| compound | symmetry | system | functional | remark | result | experiment |
|---|---|---|---|---|---|---|
| Ru₂CuAl₃ | Cmmm | - | MACE-MPA-0 (machine-learned potential) | - | compression modulus 180 GPa | - |
| CuCNS | P6₃mc | point defect Sb_Cu, 1 out of 8 | r2SCAN+rVV10 | doubtful: it includes the strain energy of another functional's geometry | substitution energy 2.74 eV | - |
| BaPtP2 | P2/m | neutral Pt-on-P antisite, 32-atom cell | vdW-DF2 | - | DOS near EF (about ±0.4 eV) 0.206 states/eV per atom | - |
| Mo₃Ir | Pm3̄n | point defect Pb_Ir, 1 out of 8 | r2SCAN+rVV10 | - | DOS near EF (about ±0.4 eV) 0.979 states/eV per atom | - |
| TiTa₂NbC₄ | P4/mmm | point defect Nb_Ti×, 32-atom cell, chemical potentials of the pure elements | vdW-DF-cx | doubtful: it includes the strain energy of another functional's geometry | formation enthalpy 0.83 eV | - |
| Sc₆Sb₂P | P6̄2m | point defect In_Sb, with 25% indium | DFT (r2SCAN) | - | unit cell dimension a 7.651 Å; cell parameter along the c axis 3.844 Å; ⟨dNN⟩ (dopant site, 9-fold coordination) 3.040 Å; relative change in volume per atom 0.442 % | - |
| ScNb₂Rh₉ | P4/mmm | point defect Nb_Rh× (site 4 of 4), 48 atoms per supercell | hybrid DFT (HSE06) | - | DOS near EF (about ±0.4 eV) 0.473 states/eV per atom | - |
| W3MoS6Se2 | P-6m2 | neutral Se vacancy, 36-atom cell, from the pure elements | rVV10 | - | formation enthalpy 2.41 eV | - |
| ordered In₀.₄Al₀.₆P₀.₆Sb₀.₄ | R3m | point defect Cd_In (next to 1 P and 3 Sb), 1 out of 8 | AM05 | doubtful | total magnetization of the cell 0.136 Bohr magnetons; maximum local spin moment 0.012 Bohr magnetons | - |
| BaCaZnAs2 | Cmc21 | (110) surface, 4.2 Å film | TM | - | ionization potential 3.29 eV | - |
| Bi₃GaO₆ (0 0 1) surface | P2₁/c | 4.1 Å slab | hybrid DFT (HSE06) | doubtful: it includes the strain energy of another functional's geometry | E_surf 0.65 J m-2 | - |
| Ba₄Mg₃Ag (1 1 0) surface | P4/mmm | 5.9 Å slab | DFT (PBEsol) | - | vacuum work function 2.34 eV | - |
| Zr4AlAs | P4/mcc | (101) surface, 8.4 Å film | DFT (r2SCAN) | - | DOS near EF (about ±0.2 eV) 0.806 states/eV per atom | - |
| Ba₄AgIn (1 0 1) surface | P4/mmm | 7.9 Å slab | SOGGA | - | vacuum work function 2.33 eV | - |
| Ba₂Pt₃PdZn₄ | P4̄m2 | - | vdW-DF-cx | - | DOS near EF (about ±0.4 eV) 0.344 states/eV per atom | - |
| ZrSnS₂Te₂ | - | isolated sheet | hybrid DFT (HSE06) | - | calculated energy of the lowest unoccupied state relative to the highest occupied state 0.000 eV | - |
| CuZnTe2 | P3m1 | (11-20) surface, 8.3 Å film | hybrid DFT (HSE06) | doubtful: it includes the strain energy of another functional's geometry | E_surf 0.28 J m-2 | - |
| Sn2Te3 | C2/m | - | r2SCAN+rVV10 | - | cell volume per atom 31.8 Å³/atom | - |
| La₂Pd₆B | P3̄m1 | point defect Pd_La×, 27-atom cell, chemical potentials of the pure elements | DFT (PBEsol) | - | formation enthalpy 2.80 eV | - |
| Hf2Zr2Zn2In5 | Pm | - | r2SCAN+SOC | - | DOS near EF (about ±0.4 eV) 0.378 states/eV per atom; enthalpy of mixing ΔH_mix from the P2/m end members Zr₄Zn₂In₅ and Hf₄Zn₂In₅ 0.238 meV per atom | - |
| ordered In₀.₂Ga₀.₈As₀.₄Sb₀.₆ (112̄0) surface | R3m | 8.5 Å slab | DFT (PBEsol) | - | calculated bandgap energy 0.74 eV | - |
| Fr₂NaTlCl₆ | Fm3̄m | point defect Hg_Na, 1 out of 4 | rev-vdW-DF2 | doubtful: it includes the strain energy of another functional's geometry | substitution energy 2.86 eV | - |
| ordered RbLiSe₀.₅Te₀.₅ | P4mm | - | hybrid DFT (HSE06) | - | calculated bandgap energy 3.20 eV | - |
| cherepanovite (rhodium monoarsenide) | - | - | DFT (r2SCAN) | - | cell volume per atom 15.6 Å³/atom | volume = 15.09 Å³/atom (diffraction) |
| MgCo₂O₃ | Immm | - | PBEsol+DMFT | not the ground state | largest screened d-shell local moment in the paramagnetic phase 2.873 Bohr magnetons; max. d-shell μ_inst 2.894 Bohr magnetons | - |
| Mg₂Ru₂P (1 0 0) surface | P4/mbm | 9.0 Å slab | DFT (r2SCAN) | - | vacuum work function 3.54 eV | - |
| CdHgGeTe4 | C2 | - | DFT (r2SCAN) | - | cell volume per atom 35.4 Å³/atom | - |
| Zr6In2N | Fm-3m | (111) surface, 10.3 Å film | DFT (r2SCAN) | - | E_surf 1.66 J m-2 | - |
| Ti₄SnTe₈ | I4̄m2 | point defect Ti_Te× (3-fold site), 26 atoms per supercell | DFT (PBEsol) | - | DOS near EF (about ±0.4 eV) 0.669 states/eV per atom; spin polarisation near the Fermi level 7.92 % | - |
| BaGaAl | P3m1 | point defect Baᵢ×, 54-atom cell, chemical potentials of the pure elements | N12 | doubtful: it includes the strain energy of another functional's geometry | formation enthalpy 1.08 eV | - |
| V₅MnSi₂ | P4̄m2 | point defect Ni_Si, 1 out of 8 | PET-OMat-S (machine-learned potential) | - | substitution energy 1.26 eV | - |
| InGa₂As₂Sb (0 1 0) surface | Cm | 10.5 Å slab | r2SCAN+D4 | - | electron affinity 3.98 eV | - |